Computed values

MoNi8 [I4/mmm, No. 139] | MACE-MPA-0 (machine-learned potential) | lowest ω_opt(Γ) (< 0 if imaginary): 146.3 1/cm
MgCu2O3(0 1 0) slab [Pmmn, No. 59], 9.3 Å film | r2SCAN | calculated bandgap energy: 0.00 eV; vs expt.: bulk MgCu2O3 (Pmmn): band gap 1.0 eV